Simulation summary

PBEsol predicts that SrCd₂O₃ (Immm, No. 71) has a lowest optical-branch frequency at the BZ center (negative for an imaginary mode) of -130.4 cm^-1.

PET-OMAD-S+D3(BJ) (machine-learned potential) gives Zn₂GeSiAs₄ (I4̄, No. 82) a K_0 of 74 GPa.

vdW-DF-cx predicts that AlAsO₄ (I4₁/amd, No. 141) has a heat of formation of -1.86 eV atom⁻¹. Experimentally, AlAsO4 (P3121) has a formation enthalpy of -1431.1 kJ/mol (298.15 K).

PBEsol+DMFT gives Heusler Co₂MnGa (Fm3̄m, No. 225) (-1% biaxial strain in the (111) plane) a computed E_gap of 0.00 eV. Experimentally, unstrained Co2MnGa (L2_1 full Heusler, Fm-3m) has a band gap of 0 eV (metallic, no gap).

B3PW91 gives CaHfN₂ (P4/nmm, No. 129) a computed E_gap of 3.23 eV.

PET-OMat-S+D3(BJ) (machine-learned potential) predicts that Cd₄SeS₂Te (Pm, No. 6) has a heat of formation of -0.55 eV atom⁻¹.

PBEsol predicts that ScCo₂BSi (I4mm, No. 107) has an atomic volume of 11.4 Å³/atom.

HSE06 predicts that GaAl₂P₂As (P3m1, No. 156) (+1.5% biaxial strain in the (0001) plane) has a computed E_gap of 2.14 eV.